TaMn2 (space group P6_3/mmc, No. 194) by rev-vdW-DF2 => atomic volume 13 A^3/atom; vs measured: volume = 13.26 Å³/atom (diffraction)
Co2B (space group I4/mcm, No. 140) by r²SCAN-L => atomic volume 9 A^3/atom; vs measured: volume = 8.85 Å³/atom (diffraction)
t-ZrO2 by RPBE => atomic volume 12 A^3/atom; vs measured: volume = 11.13 Å³/atom (diffraction)
ThCr2Si2-type BaPd2As2 by r²SCAN+D4 => atomic volume 21 A^3/atom
Ba2TbNbO6 (space group I4/m, No. 87) by DFT-PBE => atomic volume 15 A^3/atom; vs measured: volume = 15.19 Å³/atom (diffraction)
Na2B8O13 (space group P21/c) by revPBE (remark: it relaxed far from the starting structure) => atomic volume 12 A^3/atom; vs measured: volume = 10.60 Å³/atom (diffraction)
FeB-type YPt (space group Pnma, No. 62) by revPBE+D3 => atomic volume 21 A^3/atom
BN (space group F-43m, No. 216) by AM05 => atomic volume 6 A^3/atom; vs measured: volume = 5.91 Å³/atom (diffraction)
hexagonal HoMnO3 (space group P6_3cm, No. 185) by r²SCAN0 => atomic volume 12 A^3/atom; vs measured: volume = 12.43 Å³/atom (diffraction)
B1 TiC by BLYP => atomic volume 10 A^3/atom; vs measured: volume = 10.13 Å³/atom (diffraction)
α-BiB3O6 (space group C2) by r²SCAN+D3 => atomic volume 11 A^3/atom; vs measured: volume = 11.13 Å³/atom (diffraction)
scheelite-type CaMoO4 (space group I4_1/a, No. 88) by BLYP => atomic volume 14 A^3/atom; vs measured: volume = 12.98 Å³/atom (diffraction)
double perovskite Cs2NaBiCl6 by revPBE => atomic volume 36 A^3/atom; vs measured: volume = 31.87 Å³/atom (298 K, diffraction)
α-GeS by r²SCANh => atomic volume 22 A^3/atom; vs measured: volume = 20.54 Å³/atom (diffraction)
delta-YH2 (space group Fm-3m) by vdW-DF3-opt2 => atomic volume 12 A^3/atom; vs measured: volume = 12.02 Å³/atom (diffraction)
Li2SO4·H2O (space group P2_1, No. 4) by DFT-PBEsol => atomic volume 10 A^3/atom; vs measured: volume = 10.33 Å³/atom (diffraction)